DFT results

LiTiZnGa (Pmmm); r2SCAN+D3(BJ)-ATM; density of states within about 0.2 eV of the Fermi level 0.462 states/eV per atom; mean Fermi velocity 4.394 10⁵ m/s
NbMoSeTe3 (P3m1), biaxially strained by +3% in the (0001) plane; HSE06; net magnetic moment 0.16 μB/atom
GaBiO4 (Cmmm), +2.25% shear strain between [100] and [001]; HISS; theoretical smallest direct gap 2.406 eV; energy relative to the unstrained cell 1.368 meV/atom; shear stress 1.719 GPa
TaW4Mo (P-3m1); PBEsol; phonon-limited resistivity at 300 K 4.2 μΩ cm
GaAlSe3 (Cc); LDA (remark: doubtful: it includes the strain energy of another functional's geometry); formation energy -0.67 eV/atom
MgInAlO4 (R3m), +3% strain along the [0001] axis, no transverse cell relaxation; r2SCAN; energy relative to the unstrained cell 8.008 meV/atom; uniaxial stress, positive in tension 7.911 GPa
MgSnSe2 (R-3m); MS-B86bl; volume 24.5 Å³/atom
RaAl2H6 (R3m); HSE06; mean electron effective mass 0.60 m_e
SrZn2PbTeSe3 (Pm); vdW-DF3-opt1; mean electron effective mass 0.24 m_e
Rh5Zn (P4/mmm); SevenNet-0 (machine-learned potential); formation energy -0.07 eV/atom
ordered Ge0.5Si2Sn0.5C2 (I-4); PBEsol; volume 13.1 Å³/atom
TaAu (P4/nmm); MS2; formation energy -0.12 eV/atom
ordered Zr0.5Ti0.5Co3Al2 (I4/mmm); r2SCAN; density of states within about 0.4 eV of the Fermi level 0.447 states/eV per atom; spin polarisation near the Fermi level 43.45 %; highest zone-centre vibration of the computed cell 375.3 cm⁻¹; largest spin moment on one atom 0.862 μB; energy of mixing from TiCo3Al2 and ZrCo3Al2 in the P4/mmm structure 4.976 meV/atom
RbInF2Cl2 (P4/mmm); PBEsol; lowest optical phonon at the zone centre (negative if imaginary) 48.88 cm⁻¹; mean electronic relative permittivity 2.651; onset of strong absorption (10 per μm) 4.740 eV; reflectance at 589 nm 7.062 %; refractive index at 589 nm 1.724; extinction coefficient at 589 nm 0.000
LaSnO (P4/nmm); r2SCAN (remark: doubtful); density of states within about 0.4 eV of the Fermi level 0.293 states/eV per atom
ordered Mg0.75Zn0.25S0.25Te0.75 (R3m); r2SCAN; lowest optical phonon at the zone centre (negative if imaginary) 32.85 cm⁻¹
Nb3Ta (Fm-3m); PBEsol; density of states within about 0.2 eV of the Fermi level 1.441 states/eV per atom; mean Fermi velocity 5.341 10⁵ m/s; Drude plasma energy (mean over directions) 9.125 eV; resistivity times mean free path, ρλ (mean over directions) 3.975 10⁻¹⁶ Ω m²
ordered NaCl0.5Br0.5 (P4/mmm); PBEsol+D3(BJ); volume 22.9 Å³/atom
HfFe2Pd9 (P-3m1); PBEsol (remark: not the ground state); energy of mixing from FePd3 and HfPd3 in the Pm-3m structure 16.30 meV/atom; Poisson's ratio (Hill average) 0.326; longitudinal speed of sound in a polycrystal 5.049 km/s; transverse speed of sound in a polycrystal 2.563 km/s; elastic Debye temperature 350.2 K
ordered Si0.75Ge0.25SSe (P1); rVV10; volume 25.7 Å³/atom
Al2B3As3Sb2 (Imm2), under an applied pressure of 4 GPa; r2SCAN; lattice constant a 3.647 Å; lattice constant b 3.706 Å; lattice constant c 27.24 Å; density 5.004 g/cm³; mean distance to the nearest neighbour 2.214 Å; shortest distance from Al to its first shell of neighbours 2.381 Å
rutile germanium dioxide, +1.6% [110] uniaxial strain; revM11; theoretical band gap 9.56 eV; vs experiment: unstrained GeO2 (rutile, P42/mnm): band gap 4.68 eV (10 K, optical absorption)
SrAuBi (I4_1md); PBEsol (remark: without LO-TO splitting); highest zone-center phonon frequency 139 cm-1
Na2TlInI4 (P2/m); PBEsol; lowest optical phonon at the zone centre (negative if imaginary) 23.60 cm⁻¹; mean electronic relative permittivity 4.875; long-wavelength refractive index (mean over directions) 2.208